DFT results

Experiment gives MgO (Fm-3m) a band gap of 7.8 eV. PBE0@PBE predicts that magnesium oxide (space group No. 225) has a computed minimum direct band gap of 7.315 eV. As measured, AlAs (F-43m) has a smallest direct gap of 3.1 eV (0 K, at zone centre). r2SCAN+D3(BJ) gives zinc-blende aluminum arsenide a computed minimum direct band gap of 2.732 eV. HSE gives Cu3BrI2 (space group Imm2) a computed minimum direct band gap of 2.405 eV. GGA-PBE predicts that the (010) surface of In2GaP2As (space group Imm2) (18.4 Å film) has a computed minimum direct band gap of 0.852 eV. HSE06@PBE predicts that the In₂AlN₃(010) surface (space group No. 44) (10.2 Å thick film) has a computed minimum direct band gap of 1.690 eV. PBE+D3 gives a sheet of Sb2SSeTe (space group R3m) (2 layers) a computed minimum direct band gap of 0.493 eV. PBE+D3 predicts that Ga₂AlAs₃ (space group No. 44) has a computed minimum direct band gap of 0.621 eV. GGA-PBE gives the (110) surface of Ga2SbBi (space group I-42d) (8.9 Å film) a computed minimum direct band gap of 0.477 eV.